DFT results

| Crystal | Symmetry | System | Method | Remark | Result | experiment |
|---|---|---|---|---|---|---|
| AlLuLa2O6 | C2/m | ε_[010] = -3.6%, uniaxial | PBEsol | - | electron effective mass 1.16 m_e | - |
| AlBiFe2O6 | R3 | +3% uniaxial strain along [0001], other dimensions held | PET-OMat-S (machine-learned potential) | - | energy relative to the unstrained cell 6.394 meV/atom; uniaxial stress, positive in tension 5.725 GPa | - |
| TaAgK2S4 | Fddd | - | r²SCAN | - | density 3.663 g/cm³; mean distance to the nearest neighbour 2.588 Å; lattice constant a 5.943 Å; lattice constant b 13.30 Å; lattice constant c 22.73 Å; mean distance from the K site to its 8 nearest neighbours 3.497 Å | a = 5.929, b = 13.197, c = 22.645 Å (diffraction, on the paper's own axes) |
| K2GaBO4 | F-43m | at 2.5 GPa | PBEsol | without LO-TO splitting | highest zone-center phonon 1051 cm-1 | - |
| silver ferrite | R-3m | ε_[1-100] = +3%, uniaxial | PBEsol | - | lattice constant a 2.875 Å; lattice constant c 18.69 Å; density 7.449 g/cm³; mean distance to the nearest neighbour 1.965 Å; shortest distance from Ag to its first shell of neighbours 2.131 Å; longest distance from Ag to its first shell of neighbours 2.131 Å | unstrained AgFeO2 (delafossite, R-3m): density = 6.39 g/cm³ (single crystal, Berman balance in toluene); unstrained AgFeO2 (R-3m): a = 3.039, c = 18.59 Å (diffraction) |
| GaSbAs2 | P-4m2 | - | PBE | - | calculated band gap 0.00 eV | - |
| YInTe2Cl2 | - | sheet | GLLB-SC | - | calculated smallest direct gap 3.185 eV | - |
| HgSiNP | P3m1 | +0.75% uniaxial strain along [11-20] | PBE | - | lattice constant a 3.639 Å; lattice constant c 6.185 Å; density 6.375 g/cm³; mean distance to the nearest neighbour 2.003 Å; shortest distance from N to its first shell of neighbours 1.678 Å; longest distance from N to its first shell of neighbours 1.678 Å | - |
| Ba2LaNbO6 | C2/m | -2% biaxial strain in the (100) plane | PW91 | doubtful | hole mass (harmonic mean over directions) 3.158 m_e | - |
| NbSi4CGe4 | R3m | - | MACE-MPA-0 (machine-learned potential) | - | formation energy 0.26 eV/atom | - |
| ordered In0.5Al0.5N | R3m | under an applied pressure of 6 GPa | PBEsol | without LO-TO splitting | highest zone-center phonon 752 cm-1 | - |
| fluorite hafnia | - | - | LDA | - | bulk modulus 289 GPa | HfO2 (PbCl2 type, Pnma): bulk modulus = 340 GPa |
| Ni3PtSi4 | Pm | under biaxial strain of +0.5% in the (001) plane | PBE | - | density of states within about 0.2 eV of the Fermi level 0.304 states/eV per atom; energy relative to the unstrained cell 0.539 meV/atom; mean in-plane stress, positive in tension 1.345 GPa | - |
| Al3P2As | P3m1 | -2.4% (0001) biaxial strain, out-of-plane dimension fixed | PBEsol | - | static dielectric constant 10.6 | - |
| 1T-HfSe2 | P-3m1 | +2.4% shear strain between [11-20] and [0001] | GW (G0W0@PBE) | - | calculated band gap 0.82 eV | unstrained HfSe2 (CdI2 type, P-3m1): band gap = 1.13 eV (indirect, optical absorption) |
| Al2GaScAs4 | I4/mmm | - | r²SCAN | - | density 5.054 g/cm³; mean distance to the nearest neighbour 2.625 Å; lattice constant a 5.380 Å; lattice constant c 10.63 Å; mean distance from the Ga site to its 6 nearest neighbours 2.647 Å | - |
| ordered Sn0.125Si0.875 | Pm | - | PET-OMat-S (machine-learned potential) | without LO-TO splitting | highest zone-center phonon 488 cm-1 | - |
| matlockite-type BaFCl | P4/nmm | - | PW91 | - | hole mass (harmonic mean over directions) 1.558 m_e | - |
| ordered Zr0.5Ti0.5Se2 | - | nanosheet, both in-plane lattice constants changed by +2% | HSEsol | - | electron affinity 5.28 eV | - |
| MnBiFe2O6 | R3 | - | PBEsol | not the ground state | volume 11.3 Å³/atom | - |
| NiCdPb8 | C222 | on the lattice of NiCdSn8 | revPBE | - | calculated band gap 0.00 eV | - |
| GaIn2BN4 | Pm | - | LAK | - | electron effective mass 0.16 m_e | - |
| Al6As2PSb3 | Cm | under +1.5% shear between [100] and [010] | PBEsol | - | hole mass (harmonic mean over directions) 0.209 m_e; energy relative to the unstrained cell 0.657 meV/atom; shear stress 0.548 GPa | - |
| PbAg2AsI | P3m1 | under biaxial strain of +0.75% in the (0001) plane | PBEsol | - | volume 26.9 Å³/atom | - |